Calculated properties

RbK2ReO4 (I-4), at 5 GPa by DFT-r2SCAN -> calculated energy band gap 2.64 eV
Ca2PN3 (Cmc21) by M06-2X -> calculated Eg (direct) 6.081 eV
W2V3C5 (P-6m2) by DFT (LDA) -> atomic volume 9.5 Å³ per atom
LuMgNO (P4/mmm) by vdW-DF2 -> calculated Eg (direct) 0.980 eV
PtPdAg4 (Pmmm) by AM05 -> mean density of states in a window of roughly ±0.2 eV centred on EF 0.308 states/eV per atom
Y2GaAg (Fm-3m) by WC -> ΔEf -0.52 eV per atom
Zn3InAlSe5S (R3) by optB88-vdW -> ΔEf -0.77 eV per atom
Sn3TeSe5 (R3), +1.5% biaxial strain parallel to (0001) by r2SCAN+rVV10 -> softest optical mode frequency at q = 0 (negative if unstable) 58.66 cm^-1
Ge3PbC4 (Pm) by DFT (LDA) -> mean density of states in a window of roughly ±0.2 eV centred on EF 0.215 states/eV per atom
Zr5Zn (P-62m), +1.5% shear strain between [1-100] and [11-20] by HISS -> mean density of states in a window of roughly ±0.2 eV centred on EF 0.495 states/eV per atom, strain energy 0.905 meV atom⁻¹, shear component of the stress tensor 0.851 GPa
BaV2O6 (Pbam) by DFT-PBEsol (remark: without LO-TO splitting) -> highest phonon wavenumber at q = 0 (without LO–TO splitting) 959 cm^-1
TiRh2In (P4/mmm) by DFT-r2SCAN -> resistivity–mean free path product in the basal plane 10.21 10⁻¹⁶ Ω m²
NaLi2YP2 (P-3m1), on the lattice of NaLi2AcP2 by PBEsol+SOC -> calculated energy band gap 0.57 eV
PdPt5 (C2/m) by DFT (LDA) -> atomic volume 14.6 Å³ per atom
Pd6AgAu3In2 (Cm) by MS-PBEl -> atomic volume 16.2 Å³ per atom
Sc2NbPt6Ni3 (C2/m) by DFT-PBEsol -> ΔEf -0.82 eV per atom
VPd (P4/nmm) by MS-PBEl (remark: doubtful) -> avg. Fermi velocity vF 2.613 10⁵ m/s
HfZrN (P3m1) by DFT-PBEsol (remark: without LO-TO splitting) -> highest phonon wavenumber at q = 0 (without LO–TO splitting) 515 cm^-1
ZrPd2Zn (P63/mmc) by DFT-r2SCAN -> atomic volume 16.9 Å³ per atom
Cu3Pt (I4/mmm) by WC -> ΔEf -0.11 eV per atom; vs lab value: Cu3Pt (Pm-3m): formation enthalpy -43.2 kJ/mol, or -0.112 eV per atom
Sn3Pt2S8Se2 (P3m1), uniaxial strain ∥ [11-20]: -1.5% by optB86b-vdW -> calculated energy band gap 0.20 eV
In4Al2PSb5 (P3m1), -1.5% biaxial strain parallel to (0001) by DFT-r2SCAN -> softest optical mode frequency at q = 0 (negative if unstable) 24.86 cm^-1
MnNi3S4 (P-43m), -1.5% biaxial strain parallel to (110) by PET-OMat-S (machine-learned potential) -> softest optical mode frequency at q = 0 (negative if unstable) 108.8 cm^-1
HfNb2VC4 (I4/mmm) by DFT-r2SCAN -> lattice parameter along the a axis 4.463 angstrom, lattice constant c 8.864 angstrom, calculated density 8.716 g/cm^3, average nearest-neighbor distance 2.204 angstrom
Y3Ag2Ga (P4/mmm) by DFT-r2SCAN -> calculated density 6.512 g/cm^3, average nearest-neighbor distance 3.115 angstrom, lattice parameter along the a axis 3.594 angstrom, lattice constant c 10.90 angstrom, ⟨d⟩ from the Ag site to its 8 NNs 3.139 angstrom
ordered GaP0.25Sb0.75 (P-4m2) by HSE12s -> calculated Eg (direct) 0.865 eV
Ca3Al2O6 (I4/mmm) by vdW-DF2 (remark: without LO-TO splitting) -> highest phonon wavenumber at q = 0 (without LO–TO splitting) 734 cm^-1
PtSSe (C2/m), +1.2% biaxial strain parallel to (100) by optPBE-vdW -> atomic volume 22.8 Å³ per atom
Co2AlSi (Fm-3m), -0.8% biaxial strain parallel to (110) by HISS -> calculated energy band gap 0.00 eV
wurtzite ZnO (P63mc), -3% biaxial strain in the (10-10) plane, other dimensions held by DFT-PBEsol -> softest optical mode frequency at q = 0 (negative if unstable) 75.53 cm^-1
Ba2AlBiO6 (Fm-3m) by B1WC -> calculated Eg (direct) 1.380 eV
ordered PbGe0.25Sn0.75 (Cmm2), uniaxial strain ∥ [001]: +3.6% by DFT (LDA) -> softest optical mode frequency at q = 0 (negative if unstable) 20.84 cm^-1